Calculated properties

We ran r2SCAN+rVV10 on CdZnSi2As4 (I-4) and found that its ΔHf is -0.22 eV/atom.

We ran r2SCAN+rVV10 on CsAgTe (P213) and found that its ΔHf is -0.74 eV/atom.

We ran HSE on NaY(O2)2 (Fddd) and found that its ΔHf is -1.79 eV/atom.

We ran r²SCAN on YRh2 (Fd-3m) and found that its ΔHf is -0.77 eV/atom. Measurements on it find a formation enthalpy of -196 kJ/mol (by direct-synthesis calorimetry).

We ran r2SCAN+rVV10 on RaPoO3 (R3m) and found that its ΔHf is -1.99 eV/atom.

When YMgCCl (P-3m1) is calculated with HSE06+D3, the ΔHf is -1.09 eV/atom.

When PrAcO2Te (Pmmn) is calculated with r²SCAN, the ΔHf is -3.20 eV/atom.

When Zn(NH3)CN2 (P21/c) is calculated with r2SCAN+rVV10, the ΔHf is -0.27 eV/atom.

We ran r²SCAN on AcAu2Si2 (I4/mmm) and found that its ΔHf is -0.57 eV/atom.

When ZrAu2Cd (Fm-3m) is calculated with r²SCAN, the ΔHf is -0.51 eV/atom.

When K3BAs2 (C2/c) is calculated with r²SCAN, the ΔHf is -0.51 eV/atom.

When BaAc2CdO5 (I4/mcm) is calculated with r²SCAN, the ΔHf is -2.85 eV/atom.

When K2Li3Bi4 (I4/mmm) is calculated with r²SCAN, the ΔHf is -0.44 eV/atom.

When LuFeB4 (Cmmm) is calculated with r²SCAN, the ΔHf is -0.62 eV/atom.

We ran r²SCAN on KCuTe (P63/mmc) and found that its ΔHf is -0.71 eV/atom.

When Ba2Sr2Tl (I4/mmm) is calculated with r²SCAN, the ΔHf is -0.22 eV/atom.